First-principles data

Compound	Space group	experiment	Functional	Result
hexagonal BFe$_2$O$_{12}$P$_3$	P6$_3$/m, no. 176	a = 8.035, c = 7.416 Å (293 K, diffraction)	r2SCAN0	unit-cell parameter a 8.013 Å; c-axis length 7.386 Å
sphalerite zinc telluride	-	static permittivity = 9.7	DFT (PBE)	static k value 12.1
cubic cerium hexaboride (CeB$_6$)	Pm$\bar{3}$m, no. 221	C44 = 81 GPa (CsCl-type)	DFT (LDA)	elastic stiffness c33 525 GPa; elastic stiffness c44 78.6 GPa; elastic stiffness c66 78.6 GPa
B2 LuPd	-	volume = 19.91 Å³/atom (diffraction)	MS2	volume 19.7 A^3/atom